compound	symmetry	case	expt.	functional	result
Cu2In2STeSe2	C2, #5	-	-	DFT-r2SCAN	crystal density 5.602 g/cm3; average nearest-neighbor distance ⟨dNN⟩ 2.418 Å; unit cell dimension a 13.09 Å; unit-cell parameter b 5.848 Å; lattice parameter c 5.831 Å; β angle of the conventional unit cell 116.4 °
Ir6Zn3ZrAl2	Immm, #71	-	-	DFT-r2SCAN	crystal density 14.60 g/cm3; average nearest-neighbor distance ⟨dNN⟩ 2.599 Å; unit cell dimension a 4.317 Å; unit-cell parameter b 6.114 Å; lattice parameter c 12.88 Å; average distance from Al to its 8 nearest neighbors 2.604 Å
CsKH2O2	P1, #1	-	-	DFT-PBEsol	crystal density 3.561 g/cm3; average nearest-neighbor distance ⟨dNN⟩ 1.576 Å; average distance from Cs to its 11 nearest neighbors 3.121 Å; average distance from K to its 11 nearest neighbors 2.815 Å
Mg2BeTe3	Cc, #9	-	-	DFT-HSE06	crystal density 4.135 g/cm3; average nearest-neighbor distance ⟨dNN⟩ 2.567 Å; unit cell dimension a 7.547 Å; unit-cell parameter b 13.22 Å; lattice parameter c 7.468 Å; β angle of the conventional unit cell 108.4 °
Cu3Al	Imm2, #44	-	-	DFT-PBEsol	crystal density 7.499 g/cm3; average nearest-neighbor distance ⟨dNN⟩ 2.518 Å; unit cell dimension a 2.734 Å; unit-cell parameter b 8.271 Å; lattice parameter c 4.263 Å; mean bond length between the Cu site and its 12 nearest neighbours 2.580 Å
Ga4PAs2Sb	R3m, #160	-	-	DFT-PBEsol	crystal density 5.149 g/cm3; average nearest-neighbor distance ⟨dNN⟩ 2.440 Å; unit cell dimension a 4.047 Å; lattice parameter c 39.67 Å; mean bond length between the Ga site and its 4 nearest neighbours 2.481 Å
Ti3Pb	Cmcm	-	-	DFT-r2SCAN	crystal density 7.923 g/cm3; average nearest-neighbor distance ⟨dNN⟩ 2.825 Å; unit cell dimension a 5.799 Å; unit-cell parameter b 10.60 Å; lattice parameter c 4.785 Å; average distance from Pb to its 12 nearest neighbors 2.980 Å
MnIrCu2	I4/mmm	-	-	DFT-r2SCAN	crystal density 12.09 g/cm3; average nearest-neighbor distance ⟨dNN⟩ 2.602 Å; unit cell dimension a 3.679 Å; lattice parameter c 7.598 Å; mean bond length between the Ir site and its 12 nearest neighbours 2.630 Å
Sr2GaNbO6	I4/m	-	a = 5.575 Å (X-ray powder diffraction)	DFT-PBEsol	crystal density 5.916 g/cm3; average nearest-neighbor distance ⟨dNN⟩ 2.103 Å; unit cell dimension a 5.544 Å; lattice parameter c 7.924 Å; mean bond length between the Ga site and its 6 nearest neighbours 1.981 Å
InAl4AsSb4	R3m, #160	-	-	DFT-r2SCAN	crystal density 4.466 g/cm3; average nearest-neighbor distance ⟨dNN⟩ 2.629 Å; unit cell dimension a 4.350 Å; lattice parameter c 53.41 Å; mean bond length between the Al site and its 4 nearest neighbours 2.644 Å
HfAuZnIn	F-43m, #216	-	-	DFT-r2SCAN	crystal density 12.42 g/cm3; average nearest-neighbor distance ⟨dNN⟩ 2.890 Å; unit cell dimension a 6.674 Å; mean bond length between the Hf site and its 8 nearest neighbours 2.890 Å
Sc2CO	R-3m, #166	-	-	DFT-r2SCAN	crystal density 3.617 g/cm3; average nearest-neighbor distance ⟨dNN⟩ 2.169 Å; unit cell dimension a 3.356 Å; lattice parameter c 33.30 Å; avg. 1NN shell distance (Sc site) 2.244 Å
Lu2O3	Pnma, #62	-	Lu2O3 (cubic, Ia-3): density = 9.41 g/cm³ (298 K)	DFT-r2SCAN	crystal density 11.08 g/cm3; average nearest-neighbor distance ⟨dNN⟩ 2.215 Å; unit cell dimension a 5.853 Å; unit-cell parameter b 3.228 Å; lattice parameter c 12.63 Å; avg. 1NN shell distance (Lu site) 2.333 Å
Cu2Al2Se3S	C2	-	-	DFT-HSE06	crystal density 4.434 g/cm3; average nearest-neighbor distance ⟨dNN⟩ 2.333 Å; unit cell dimension a 12.19 Å; unit-cell parameter b 5.568 Å; lattice parameter c 5.555 Å; β angle of the conventional unit cell 116.7 °
ZrScRu2Co4C2	I4/mmm, #139	-	-	DFT-r2SCAN	crystal density 8.315 g/cm3; average nearest-neighbor distance ⟨dNN⟩ 2.102 Å; unit cell dimension a 5.445 Å; lattice parameter c 8.056 Å; average distance from Sc to its 12 nearest neighbors 2.765 Å; average distance from Zr to its 12 nearest neighbors 2.765 Å
SrCdSSe	R3m	-	-	DFT-r2SCAN	crystal density 5.134 g/cm3; average nearest-neighbor distance ⟨dNN⟩ 2.870 Å; unit cell dimension a 4.180 Å; lattice parameter c 19.95 Å; mean bond length between the Cd site and its 6 nearest neighbours 2.841 Å
Hf2Zr2N3	I4/mmm, #139	-	-	DFT-r2SCAN	crystal density 10.18 g/cm3; average nearest-neighbor distance ⟨dNN⟩ 2.231 Å; unit cell dimension a 4.528 Å; lattice parameter c 9.254 Å; mean bond length between the Zr site and its 4 nearest neighbours 2.289 Å
Ca2CO4	Pnma, #62	-	-	DFT-r2SCAN	crystal density 3.047 g/cm3; average nearest-neighbor distance ⟨dNN⟩ 1.650 Å; unit cell dimension a 10.70 Å; unit-cell parameter b 6.760 Å; lattice parameter c 4.704 Å; mean bond length between the C site and its 4 nearest neighbours 1.410 Å
Mo3SSe5	P3m1, #156	-	-	rVV10	crystal density 6.367 g/cm3; average nearest-neighbor distance ⟨dNN⟩ 2.557 Å; unit cell dimension a 3.337 Å; lattice parameter c 19.33 Å; mean bond length between the Mo site and its 6 nearest neighbours 2.566 Å
Cs2ScBiTe4	P2/m, #10	-	-	DFT-r2SCAN	crystal density 5.488 g/cm3; average nearest-neighbor distance ⟨dNN⟩ 3.220 Å; unit cell dimension a 7.843 Å; unit-cell parameter b 4.484 Å; lattice parameter c 9.222 Å; β angle of the conventional unit cell 106.1 °
FrCsTiCl6	F-43m, #216	-	-	DFT-r2SCAN	crystal density 3.606 g/cm3; average nearest-neighbor distance ⟨dNN⟩ 2.654 Å; unit cell dimension a 10.43 Å; average distance from Fr to its 12 nearest neighbors 3.697 Å; average distance from Cs to its 12 nearest neighbors 3.697 Å
Au2Se	P-3m1, #164	-	-	DFT-r2SCAN	crystal density 13.03 g/cm3; average nearest-neighbor distance ⟨dNN⟩ 2.713 Å; unit cell dimension a 3.800 Å; lattice parameter c 4.819 Å; mean bond length between the Au site and its 6 nearest neighbours 2.722 Å
Al2GaP3Ge3S3	P31m, #157	-	-	r2SCAN+D3(BJ)	crystal density 3.353 g/cm3; average nearest-neighbor distance ⟨dNN⟩ 2.317 Å; unit cell dimension a 6.250 Å; lattice parameter c 7.768 Å; average distance from Al to its 4 nearest neighbors 2.335 Å; average distance from Ga to its 4 nearest neighbors 2.371 Å
ZnO2	Pa-3, #205	ε_biax = -1.5% in the (001) plane	unstrained ZnO2 (cubic, Pa-3): density = 5.6 g/cm³ (X-ray density, Z = 4)	DFT-r2SCAN	crystal density 5.681 g/cm3; average nearest-neighbor distance ⟨dNN⟩ 1.674 Å; shortest bond length from Zn to its first coordination sphere 2.067 Å; d_max from Zn to its first coordination shell 2.122 Å; relative change in the (001) interplanar spacing 1.433 %
La2PdSn	P4/mmm	-	-	DFT-PBEsol	crystal density 8.050 g/cm3; average nearest-neighbor distance ⟨dNN⟩ 3.265 Å; average distance from Pd to its 12 nearest neighbors 3.333 Å; average distance from La to its 12 nearest neighbors 3.333 Å
Sc2InGaN4	R-3m, #166	-	-	DFT-PBEsol	crystal density 6.183 g/cm3; average nearest-neighbor distance ⟨dNN⟩ 2.216 Å; unit cell dimension a 3.182 Å; lattice parameter c 30.36 Å; mean bond length between the Ga site and its 6 nearest neighbours 2.181 Å
In4AsN2P	Cm, #8	-	-	DFT-r2SCAN	crystal density 5.938 g/cm3; average nearest-neighbor distance ⟨dNN⟩ 2.293 Å; unit cell dimension a 14.23 Å; unit-cell parameter b 3.897 Å; lattice parameter c 6.721 Å; β angle of the conventional unit cell 117.1 °
SrNiAgZn2	Cmcm, #63	-	-	DFT-r2SCAN	crystal density 6.502 g/cm3; average nearest-neighbor distance ⟨dNN⟩ 2.624 Å; unit cell dimension a 6.281 Å; unit-cell parameter b 10.28 Å; lattice parameter c 6.092 Å; mean bond length between the Ag site and its 5 nearest neighbours 2.653 Å
kesterite Cu2ZnGeSe4	-	-	a = 5.61 Å (X-ray diffraction); Cu2ZnGeSe4 (stannite, I-42m): density = 5.48 g/cm³ (pycnometry)	DFT-r2SCAN	crystal density 5.539 g/cm3; average nearest-neighbor distance ⟨dNN⟩ 2.406 Å; unit cell dimension a 5.599 Å; lattice parameter c 11.11 Å; mean bond length between the Ge site and its 4 nearest neighbours 2.412 Å
Ca2RuNi2	Immm, #71	-	-	DFT-r2SCAN	crystal density 5.351 g/cm3; average nearest-neighbor distance ⟨dNN⟩ 2.641 Å; unit cell dimension a 4.199 Å; unit-cell parameter b 4.901 Å; lattice parameter c 9.005 Å; mean bond length between the Ru site and its 4 nearest neighbours 2.419 Å
Ta3Al5	Pmmm, #47	-	-	DFT-r2SCAN	crystal density 8.734 g/cm3; average nearest-neighbor distance ⟨dNN⟩ 2.758 Å; unit cell dimension a 3.855 Å; unit-cell parameter b 4.052 Å; lattice parameter c 8.248 Å; mean bond length between the Ta site and its 12 nearest neighbours 2.846 Å
V5Ni	Cmmm, #65	-	-	DFT-r2SCAN	crystal density 6.836 g/cm3; average nearest-neighbor distance ⟨dNN⟩ 2.495 Å; unit cell dimension a 4.232 Å; unit-cell parameter b 12.07 Å; lattice parameter c 2.980 Å; mean bond length between the Ni site and its 14 nearest neighbours 2.712 Å